Calculations on a slab cut parallel to the (10-10) plane of Mo3CsTe3 (roughly 9 Å in thickness, outermost Cs sites occupied by Rb) with PBEsol yield an avg. NN distance rNN of 2.835 Å, an out-of-plane distance between the outermost atoms of 5.992 Å and a distance from a substituted site to the nearest host atom in the film of 3.552 Å.
Calculations on the (110) surface plane of PtGdSi in I4_1md (4.3 Å thick film) with r2SCAN (remark: doubtful: it includes the strain energy of another functional's geometry) yield a surface energy per unit area of 1.8 J m-2.
With HISS, we obtain for a neutral platinum vacancy in In5PtBa in P4/mmm (28-atom simulation cell) a density of states within about 0.4 eV of the Fermi energy of 0.336 states/eV per atom.
Calculations on Ag4PdNi3Mg in Imm2 with SevenNet-l3i5 (machine-learned potential) yield an aggregate shear-wave velocity VS of 1.978 km s⁻¹ and an elastic Debye temperature θD of 266.6 K.
With PBEsol, we obtain for Ir5Sc6 in Immm a bulk modulus of 152 GPa.
Calculations on Cu2NiCo4 in R3m with WC (remark: doubtful: it includes the strain energy of another functional's geometry) yield a formation energy per atom of 0.1 eV per atom.
With EAM (force field), we obtain for Cu3Ni2Co2 in R3m a GH of 66.41 GPa, a Young's modulus (Voigt–Reuss–Hill average) of 172.9 GPa, an elastic stiffness c11 of 262.5 GPa, an elastic stiffness c12 of 101.9 GPa, an elastic stiffness c13 of 76.36 GPa and an elastic stiffness c33 of 272.8 GPa.
Calculations on a neutral Br vacancy (site 2 of 2) in NaLiSn2Br6 in R3 (30-atom cell) with GW (G0W0@r²SCAN) yield a theoretical energy gap between occupied and unoccupied states of 1.512 eV.
Calculations on Ni12Co5Fe in Cmmm with PBEsol yield a bulk modulus of 232 GPa.
With r2SCAN, we obtain for a two-dimensional structure of Au2BrI in P4_2cm (1 ML) (remark: doubtful: it includes the strain energy of another functional's geometry) a formation energy per atom of -0.2 eV per atom.
With rVV10, we obtain for a neutral silver vacancy in Ag2SrS2 in I4_1/amd (pure-element reservoirs, 30-atom supercell) (remark: doubtful: it includes the strain energy of another functional's geometry) a formation energy of 1.0 eV.
In the lab, PtFe3 (Pm-3m) shows an ordered moment of 2.7 μB (for Fe). With r2SCAN, we obtain for L12 PtFe3 a density of states within about 0.2 eV of the Fermi energy of 0.951 states/eV per atom, a Fermi velocity averaged over the Fermi surface of 2.996 10⁵ m/s, a spin polarisation of the electronic states near the Fermi level of -75.70 % and a maximum local spin moment of 3.103 μ_B.
Calculations on a neutral tin self-interstitial in SnSi4CGe4 in I-4m2 (pure-element reservoirs, 50-atom supercell) with PET-OMat-S (machine-learned potential) yield a formation energy of 3.2 eV.
With PBEsol, we obtain for the (010) surface plane of GaIn2Mg3 in Cmmm (20.4 Å thick film) a work function Φ of 3.9 eV.
With vdW-DF3-opt2, we obtain for a neutral rubidium antisite on the cesium site in K2RbCsCl4 in P2/m (pure-element reservoirs, 32-atom supercell) a formation energy of 0.0 eV.
With r2SCAN, we obtain for strontium on the lanthanum site (site 1 of 2) in AlLaGe in P6_3/mmc (substituted fraction x = 1/12) a lattice parameter a of 4.274 Å, a lattice parameter c of 18.07 Å, an avg. dopant–NN distance (12 neighbors) of 3.363 Å and an atomic volume change ΔΩ/Ω0 of 0.444 %.
Calculations on silver on the calcium site in NbCaO3 in R3c (substituted fraction x = 1/6) with r2SCAN yield a substitution energy E_sub of 4.0 eV.
With HSE06, we obtain for VAgK2Se4 in Fddd a theoretical smallest direct gap of 2.047 eV.
Calculations on TaSi3Ge4 in P-43m with RPA@r²SCAN yield an energy of mixing ΔE_mix (reference states: SiGe and TaGe, both in space group F-43m) of 161.5 meV per atom.
With r²SCAN+D3(BJ)-ATM, we obtain for a sheet of InGaSSe in P3m1 (1 layer) (remark: doubtful) an ionization potential (IP) of 6.1 eV.
With r2SCAN, we obtain for the (11-20) surface plane of Al5Ni2Rh2Ir in R3m (6.2 Å thick film) an avg. NN distance rNN of 2.482 Å, a vertical distance between the film's topmost and bottommost nuclei of 4.352 Å and a minimum atomic pair distance r_min of 2.404 Å.
Experiment gives SnZnYb (P63mc) a volume of 23.32 Å³/atom (diffraction). Calculations on SnZnYb in P6_3mc with r2SCAN yield a mean atomic volume of 23 A^3/atom.
Calculations on a neutral cobalt antisite on the germanium site in Co2MnGe in P4/mmm (32-atom simulation cell) with PBEsol yield a density of states within about 0.4 eV of the Fermi energy of 0.642 states/eV per atom, a spin polarisation of the electronic states near the Fermi level of 19.49 %, a total magnetic moment per cell of 41.71 μ_B and a maximum local spin moment of 2.938 μ_B.
Calculations on the (100) surface plane of Co2LuGe2 in I4/mmm (7.7 Å thick film) with HISS (remark: doubtful: it includes the strain energy of another functional's geometry) yield a surface energy per unit area of 2.3 J m-2.